TiO2 [C2/m]
functional: r2SCAN
volume: 11.7 Å3/atom
experimental value: TiO2 (P42/mnm): volume 10.39 Å³/atom (300 K, diffraction)

ordered AlP0.625Sb0.375 [Pm, no. 6]
functional: PET-OMAD-S (machine-learned potential)
volume: 23.3 Å3/atom

titanium mononitride
functional: LAK
volume: 9.8 Å3/atom
experimental value: volume 9.51 Å³/atom (diffraction)

Fe2CoIr6 [P-31m, no. 162], (0001)-plane biaxial strain: +3%
functional: r2SCAN
volume: 14.1 Å3/atom

H4GeNCl3 [R3], at 0.5 GPa
functional: vdW-DF2
volume: 18.1 Å3/atom

TaW2MoP4 [Amm2]
functional: HSE06
volume: 14.5 Å3/atom

ordered Mg1.5Zn0.5Si [Pn-3m, no. 224]
functional: PET-OMat-S (machine-learned potential)
volume: 20.4 Å3/atom

LaLu3O4F4 [Imm2, no. 44]
functional: r2SCAN
volume: 13.7 Å3/atom

AgCaScF6 [P3, no. 143]
functional: vdW-DF2
volume: 12.7 Å3/atom

Zr2Sn [Cmmm, no. 65]
functional: SG4
volume: 21.6 Å3/atom

Ti2WAl3 [Cmmm, no. 65]
functional: HSE06
volume: 15.6 Å3/atom

BAl3Sb4 [R3m, no. 160], at 1.5 GPa
functional: MACE-MPA-0 (machine-learned potential)
volume: 26.5 Å3/atom

HfSe5 [Cmcm, no. 63]
functional: r²SCAN+D3(BJ)
volume: 26.0 Å3/atom

Mo2GaC [P-6m2, no. 187]
functional: PET-OMAD-S (machine-learned potential)
volume: 12.8 Å3/atom

ilmenite-type nickel titanium oxide, -0.5% axial strain in the [0001] direction
functional: PBEsol
remark: not the ground state
volume: 9.8 Å3/atom
experimental value: unstrained NiTiO3 (R-3): volume 10.11 Å³/atom (diffraction)

HfAu5 [P-62m, no. 189]
functional: OFR2
volume: 17.5 Å3/atom

Mg5CdO6 [P-6m2, no. 187]
functional: PBEsol
volume: 12.0 Å3/atom

FrYSe2 [R-3m, no. 166], +1.6% axial strain in the [11-20] direction
functional: r2SCAN
volume: 33.7 Å3/atom

LiScPtSn [F-43m], +3% biaxial strain in the (001) plane
functional: MACE-MPA-0 (machine-learned potential)
volume: 17.6 Å3/atom

ZnAl2SeTe3 [P1], -1.5% uniaxial strain along [001]
functional: r2SCAN
volume: 29.1 Å3/atom

Ti3WPd2 [Cmmm, no. 65], at 4.5 GPa
functional: r²SCAN+SOC
volume: 15.2 Å3/atom

2H-niobium diselenide
functional: r²SCAN+D3(BJ)
volume: 22.3 Å3/atom
experimental value: volume 21.44 Å³/atom (diffraction)

nitrogen [Immm, no. 71], at 3 GPa
functional: vdW-DF3-opt1
volume: 14.6 Å3/atom

Ba2SrZnS4 [Cmmm]
functional: PET-OMat-S (machine-learned potential)
volume: 29.6 Å3/atom